DFT results

formula & symmetry & theory & remark & volume [Å³ per atom] & measured \\
\hline
orthorhombic Cs$_2$Cd$_3$Te$_4$ & Ibam, No. 72 & rVV10 & - & 39.1 & volume = 37.08 Å³/atom (diffraction) \\
cubic YAg & Pm-3m, No. 221 & PBE & - & 24.2 & volume = 23.70 Å³/atom (diffraction) \\
YAlO$_3$ perovskite & - & PBE+D3 & - & 10.2 & YAlO3 (P63/mmc): volume = 12.34 Å³/atom (diffraction) \\
monoclinic CdSiO$_3$ & P2$_1$/c, No. 14 & PBE & - & 13.2 & volume = 12.62 Å³/atom (293 K, diffraction) \\
cubic BaTiO3 & Pm-3m & optB86b-vdW & - & 12.7 & volume = 12.87 Å³/atom (diffraction) \\
HfNiSn half-Heusler & - & r²SCAN & - & 18.7 & volume = 18.77 Å³/atom (diffraction) \\
orthorhombic CeSi & Pnma, No. 62 & vdW-DF2 & - & 25.8 & volume = 24.42 Å³/atom (diffraction) \\
rock-salt EuS & Fm-3m & revPBE+D3 & - & 23.7 & volume = 26.58 Å³/atom (diffraction) \\
monoclinic Sb$_5$O$_7$I & P2$_1$/c, No. 14 & optB86b-vdW & - & 19.0 & volume = 19.20 Å³/atom (diffraction) \\
C15 LuFe$_2$ & Fd-3m, No. 227 & HSEsol & - & 16.4 & - \\
rock-salt CrN & Fm-3m & AM05 & - & 8.4 & volume = 8.92 Å³/atom (diffraction) \\
inyoite (CaB$_3$O$_3$(OH)$_5$·4H$_2$O) & - & AM05 & it relaxed far from the starting structure & 8.2 & - \\
Cu2MgSiS4 & Pmn21 & PBE+D3 & - & 18.3 & volume = 18.83 Å³/atom (293 K, diffraction) \\
rocksalt RbI & Fm-3m, No. 225 & PBE0 & - & 51.6 & volume = 49.47 Å³/atom (diffraction) \\
orthorhombic SnS & Pnma, No. 62 & optB88-vdW & - & 25.4 & volume = 24.54 Å³/atom (diffraction) \\
antifluorite Na$_2$Te & - & optB86b-vdW & - & 32.1 & volume = 32.42 Å³/atom (diffraction) \\
zircon-type EuVO$_4$ & - & rVV10 & - & 14.4 & - \\
zincblende AlSb & - & r²SCAN & - & 29.4 & volume = 28.86 Å³/atom (diffraction) \\
orthorhombic OsB2 & Pmmn & r²SCAN+D3 & - & 9.1 & volume = 9.14 Å³/atom (diffraction) \\
α-MnMoO$_4$ & C2/m, No. 12 & PBE+D3 & D3 may have made this false & 14.0 & volume = 14.23 Å³/atom (diffraction) \\
orthorhombic Cs$_2$Hg$_3$S$_4$ & Ibam, No. 72 & PBE & - & 31.4 & volume = 29.19 Å³/atom (293 K, diffraction) \\
rocksalt YS & - & BEEF-vdW & - & 21.3 & volume = 20.65 Å³/atom (diffraction) \\
monoclinic Li$_2$ZnSnSe$_4$ & Pc, No. 7 & r²SCAN+rVV10 & - & 24.4 & volume = 24.45 Å³/atom (296 K, diffraction) \\
hcp Ti & - & vdW-DF2 & - & 18.0 & volume = 17.64 Å³/atom (diffraction) \\
orthorhombic CsSmCdSe$_3$ & Cmcm, No. 63 & r²SCAN-L & - & 32.7 & volume = 31.66 Å³/atom (153 K, diffraction) \\
orthorhombic InVO$_4$ & Cmcm, No. 63 & BEEF-vdW & - & 14.3 & volume = 13.53 Å³/atom (diffraction) \\
tremolite Ca$_2$Mg$_5$Si$_8$O$_{22}$(OH)$_2$ & - & revPBE+D3 & - & 11.1 & volume = 11.03 Å³/atom (diffraction) \\
NaSc(SeO3)2 & Pnma & BEEF-vdW & - & 15.2 & volume = 14.24 Å³/atom (298 K, diffraction) \\
LaOBr & P4/nmm & PBE+D3 & - & 21.1 & volume = 21.07 Å³/atom (diffraction) \\
wolframite-type MgWO$_4$ & P2/c, No. 13 & revPBE+D3 & - & 11.1 & volume = 11.00 Å³/atom (diffraction) \\
CrC6O6 & Pnma & r²SCAN0 & - & 15.6 & volume = 15.90 Å³/atom (diffraction) \\
CdCl2-type NiCl$_2$ & R-3m, No. 166 & PBEsol & - & 20.2 & volume = 20.31 Å³/atom (diffraction) \\